DFT results

DFT (r2SCAN) predicts that a Co substitutional on W (6-fold site) in monoclinic W₂As₃ [#12] (1 in 12) has a substitution energy of 0.58 eV. BEEF-vdW gives Cu3SbSe4 [Pmn21] a mean density of states in a window of roughly ±0.4 eV centred on EF of 0.372 states/eV per atom. DFT-PBEsol gives tetragonal Rb₂CdSnTe₄(100) surface [#121] (4.4 Å film) a CBM depth below vacuum of 3.69 eV. MACE-MPA-0 (machine-learned potential) gives an In substitutional on Cd (site 3 of 3) in trigonal Cd₃Zn₃SSe₅ [#156] (1 in 9) a substitution energy of 0.44 eV. r²SCAN+D3(BJ) predicts that triclinic AuSb₂F₁₂ [#2] has an a-axis lattice constant of 5.116 Å, a cell length b of 5.370 Å and a cell parameter along the c axis of 8.587 Å. Measurements on it find a = 5.3, b = 5.438, c = 8.768 Å (on the paper's own axes). hybrid DFT (HSE06) predicts that tetragonal Sc₅CoNi₄(110) surface [#123] (6.6 Å film) (remark: doubtful: it includes the strain energy of another functional's geometry) has a specific surface energy of 1.55 J/m2. r²SCAN+SOC predicts that the (100) surface of SrIrBN [P4/nmm] (16.9 Å film) (remark: doubtful: it includes the strain energy of another functional's geometry) has a specific surface energy of 1.62 J/m2. hybrid DFT (HSE06) gives monoclinic Cs₃RbRhO₄ [#8] an atomic volume of 24.3 A^3/atom. DFT-PBEsol predicts that orthorhombic CrNiP(010) surface [#62] (5.2 Å film) (remark: not the ground state) has a WF of 4.75 eV. r²SCAN+SOC gives an Ag substitutional on Al in A15 triniobium aluminide [#223] (1 in 8) a substitution energy of 1.50 eV. DFT-PBEsol predicts that a Zn substitutional on Mg (next to 4 Au, 4 Ir and 6 Mg) in tetragonal Mg₃IrAu₂ [#123] (1 in 12) has a mean density of states in a window of roughly ±0.4 eV centred on EF of 0.303 states/eV per atom. optPBE-vdW gives monoclinic NbOBrI₂ [#5] a calculated maximum bandgap in the neighbourhood of the Fermi energy of 1.101 eV and a calculated occupied-unoccupied gap of 1.101 eV. mBEEF gives an Al substitutional on Si (site 4 of 7) in orthorhombic SnSi₇ [#25] (1 in 28) (remark: doubtful: it includes the strain energy of another functional's geometry) a substitution energy of 0.30 eV. hybrid DFT (HSE06) predicts that a neutral Ti-site vacancy (site 2 of 2) in monoclinic Ti₂IrO₅ [#12] (48-atom cell) has a mean density of states in a window of roughly ±0.4 eV centred on EF of 0.029 states/eV per atom, a near-EF spin polarization of 44.78 %, a total magnetic moment per cell of 2 μB and a maximum local spin moment of 0.660 μB. hybrid DFT (HSE06) gives Sb substituting for P (site 1 of 4) in Ga3Al2NP4 [Cm] (1 in 12) a calculated maximum bandgap in the neighbourhood of the Fermi energy of 1.413 eV and a calculated occupied-unoccupied gap of 1.413 eV. DFT (LDA) gives a Si substitutional on Bi in a sheet of SrBiSe₂F (1 in 4) (remark: doubtful) a total magnetic moment per cell of 0.115 μB and a maximum local spin moment of 0.021 μB.